Task: estimate the rev-vdW-DF2 result for TiW$_{2}$S$_{2}$Se$_{4}$ (#156) (uniaxial [11$\bar{2}$0] strain of -3.6%, laterally clamped).
Answer: mean density of states in a window of roughly ±0.2 eV centred on E$_{F}$ 0.247 states/eV per atom, strain energy per atom 15.85 meV per atom and uniaxial stress (+ tensile, − compressive) -7.089 GPa

In the lab, WCuSr2O6 (I4/m) shows an ordered moment of 0.57 μB (for Cu, at 3 K, by neutron diffraction, on a powder).
Task: estimate the GGA-PBEsol result for WCuSr$_{2}$O$_{6}$ (#12).
Answer: mean density of states in a window of roughly ±0.2 eV centred on E$_{F}$ 0.142 states/eV per atom, electron spin polarization in an energy window around E$_{F}$ -39.85 % and highest spin moment of any atom 0.596 μ_B

Q: What does HSE give for Ti2W2Co2NiPt (Cmmm) (+1% biaxial strain in the (001) plane)?
A: The mean density of states in a window of roughly ±0.2 eV centred on E$_{F}$ is 0.610 states/eV per atom.

Task: estimate the WC result for W$_{5}$MoNb (#8) (under biaxial strain of +3% in the (001) plane).
Answer: mean density of states in a window of roughly ±0.2 eV centred on E$_{F}$ 0.433 states/eV per atom

Q: What does HSE give for Pt$_{2}$CoTi$_{3}$Si$_{3}$ (#156) (remark: doubtful: the average over energy may be far from the value at the Fermi level itself, and can even change the other way)?
A: The mean density of states in a window of roughly ±0.2 eV centred on E$_{F}$ is 0.325 states/eV per atom.

Q: What does r²SCAN give for Nb$_{5}$V$_{4}$ (#139)?
A: The mean density of states in a window of roughly ±0.2 eV centred on E$_{F}$ is 1.466 states/eV per atom.

Q: What does MS-PBEl give for AlPt$_{6}$ (#148)?
A: The mean density of states in a window of roughly ±0.2 eV centred on E$_{F}$ is 0.809 states/eV per atom.

Task: estimate the r2SCAN+rVV10 result for IrCuO4 (Cmmm).
Answer: mean density of states in a window of roughly ±0.2 eV centred on E$_{F}$ 0.428 states/eV per atom, electron spin polarization in an energy window around E$_{F}$ 21.71 % and highest spin moment of any atom 0.670 μ_B